Simulation summary

[r2SCAN] Sb2O2Se in I4/mmm: density = 6.94 g/cm³, energy above competing phases = 160 meV/atom, cohesive energy = 3.53 eV/atom
[HSE06] zinc-blende CdTe in F-43m: computed least direct gap = 1.51 eV, computed band gap with spin-orbit coupling = 1.21 eV [measured: band gap 1.45 eV (cubic), band gap 1.44 eV (β, 300 K)]
[r2SCAN] FeTbB in P4/nmm: width of the hyperbolic range of photon energy = 0.00 eV, chroma C* = 6, lightness L* = 73, redness a* = 5, yellowness b* = 3, least plasma energy over polarisations = 3.00 eV
[DD-RSH-CAM with spin-orbit coupling] AlZnAsS in Pmm2: computed band gap = 1.80 eV
[Boltzmann equation in r2SCAN] orthorhombic lanthanum gallate in Pnma: share of the lattice thermal conductivity that is tunnelling between modes at 300 K by the Boltzmann equation in r2SCAN = 12.66 %, ratio of the best direction's lattice thermal conductivity to the worst's at 300 K by the Boltzmann equation in r2SCAN = 1.35, lattice thermal conductivity in its worst direction at 300 K by the Boltzmann equation in r2SCAN = 3.91 W/(m K), mean width of the phonons, as a share of their frequency, at 300 K by the Boltzmann equation in r2SCAN = 3.02 %, mean lattice thermal conductivity in r2SCAN at 300 K = 4.72 W/(m K)
[r2SCAN+rVV10] Y₄S₅ in I4/m: net magnetic moment = 0.00 μB per atom
[r2SCAN+U] cubic pyrochlore yttrium pyrogermanate: volume = 11.1 Å³ per atom [measured: Y2Ge2O7 (P43212): volume 13.01 Å³/atom (295 K, diffraction)]
[r2SCAN] Mn₂Ta in P6₃/mmc: volume = 14.2 Å³ per atom [measured: volume 13.26 Å³/atom (diffraction)]
[RPBE] Nb₃SiC in Cmcm, compare: mixture: volume in RPBE = 14.69 Å³ per atom, formation energy in RPBE = -0.631 eV per atom
[r2SCAN] ZnY₂BaO₅ in Pnma: computed band gap = 3.67 eV
[r2SCAN] Ca2BiMnO6 in Cmc21: formation energy = -2.33 eV per atom
[r2SCAN] Sn₃TiBa₄Si₁₂O₃₆ in P312: free path beyond which half of the heat is carried at 300 K by the Boltzmann equation in r2SCAN = 20.3 nm, share of the heat-carrying phonons' scattering that is by four-phonon collisions at 300 K by the Boltzmann equation in r2SCAN = 9.1 %